r2SCAN+rVV10 predicts that Ba1 Bi1 Rb1 (Pnma) has a formation energy of -0.84 eV/atom.

As measured, NaLa2RuO6 (P21/c) has an ordered moment of 1.87 μB (monoclinic double perovskite, for Ru, 4 K, neutron powder diffraction). r2SCAN+rVV10 gives NaLa2RuO6 (P21/c) a largest atomic moment of 1.57 μB, a magnetisation of 0.00 T and a lead of parallel spins over the best other order of -10 meV per magnetic atom.

DFT-r2SCAN predicts that CoMnP2O7 (C2) has a splitting of the conduction edge between the spins of 0.00 eV.

DFT-r2SCAN gives Be2 Pd2 Rh1 (I4/mmm) a shear modulus of 79 GPa and a Young's modulus of 210 GPa.

r2SCAN+rVV10 gives As4 Cu1 Fe3 K2 (Ima2) a density of 4.84 g/cm³, an energy above competing phases of 9 meV/atom, a cohesive energy of 3.65 eV/atom and a states at Fermi level of 0.42 per eV per atom.

DFT-r2SCAN predicts that Ba2TiOF6 (Cc) has a density of 4.89 g/cm³, an energy above competing phases of 7 meV/atom and a cohesive energy of 5.67 eV/atom.

DFT-PBEsol predicts that Pb6Te5I2 (P1) has a formation energy of -0.39 eV/atom.

DFT-r2SCAN predicts that Co1 Pd4 Rb1 (Cmmm) has a volume of 18.8 Å³/atom.

Experimentally, Eu1 K1 S2 (R-3m) has a volume of 26.45 Å³/atom (302 K, diffraction). DFT-PBE predicts that Eu1 K1 S2 (R-3m) has a volume of 27.7 Å³/atom.

DFT-r2SCAN gives I1 Sb1 Se1 (I4<sub>1</sub>md) a magnetic moment of 0.00 μB/atom.

DFT-HSE06 predicts that Ca1 Mg1 N4 Zr2 (R-3m) has a bulk modulus in HSE06 of 185 GPa, a shear modulus in HSE06 of 133 GPa and a Young's modulus in HSE06 of 322 GPa.

r2SCAN+U gives CoZrAs2O6 (I-42d) a calculated least direct gap of 3.32 eV.

DFT-r2SCAN gives Fe11Co3Ir2 (P4/mmm) a volume of 12.1 Å³/atom.

DFT-r2SCAN gives PtHgGa (P4/nmm) a shear modulus of 12.5 GPa and a Young's modulus of 36 GPa.

an optimally tuned hybrid (PBE-based, with a spin-orbit correction) gives Bi1 Li1 Se2 (P-3m1) a calculated excess of the least direct gap over the band gap, by the optimally tuned hybrid of 0.02 eV.

evGW0 gives Ca2 Cl2 S1 (P-3m1) a calculated band gap of 6.58 eV.

DFT-r2SCAN gives Ca1 Ga2 Ge1 Mn1 (P4/nmm) a formation energy of -0.47 eV/atom.

DFT-r2SCAN predicts that PbTaF7 (P21/m) has a magnetic moment of 0.00 μB/atom.

rev-vdW-DF2 gives F7 Ge1 H1 Si1 (R3m) a magnetic moment of 0.00 μB/atom.

G0W0@r2SCAN predicts that O3 Pb1 Th1 (Pm-3m) (start: r²SCAN) has a least direct gap by G0W0 from r2SCAN of 1.91 eV and an excess of the least direct gap over the band gap by G0W0 from r2SCAN of 0.00 eV.

DFT-PBE predicts that Ag1 F3 Ni1 (Pm-3m) has a volume of 12.8 Å³/atom.

DFT-r2SCAN predicts that As2 Eu1 Rh2 (I4/mmm) has a largest atomic moment of 6.87 μB, a magnetisation of 0.00 T, a size of the spin polarisation at Fermi level of 0.0 % and a lead of parallel spins over the best other order of -24 meV per magnetic atom.

Experiment gives Be1 C1 O3 (phase not stated) a formation enthalpy of -245 kcal/mol (298.15 K). PBE0 predicts that Be1 C1 O3 (Ama2) has a formation energy of -2.00 eV/atom.

DFT-HSE06 gives Rb2MgHgF6 (P4/mmm) a calculated least direct gap of 4.93 eV.

DFT-PBE gives Au1 Pt2 Si1 U2 (Cmcm) a formation energy of -0.48 eV/atom.

r2SCAN+U predicts that Fe2 Hf1 Mn1 O6 (R3) has a volume of 11.1 Å³/atom.

DFT-r2SCAN predicts that Gd1 H4 Zr1 (P4/mmm) has a formation energy of -0.68 eV/atom.

DFT-r2SCAN gives Cd2SnO4 (Pbam) a magnetic moment of 0.00 μB/atom.

DFT-r2SCAN gives C1 Ge3 Ta5 (P6<sub>3</sub>/mcm) a density of 13.87 g/cm³, an energy above competing phases of 4 meV/atom, a cohesive energy of 6.99 eV/atom and a states at Fermi level of 0.30 per eV per atom.

r2SCAN+U gives ordered Cs<sub>0.5</sub>Rb<sub>0.5</sub>VF<sub>3</sub> (Fm-3m) a formation energy of -3.05 eV/atom.

DFT-r2SCAN predicts that LuCu3Se3 (P-31m) has a magnetic moment of 0.00 μB/atom.

DFT-PBE predicts that CaSiF6 (R-3) has a volume of 15.4 Å³/atom.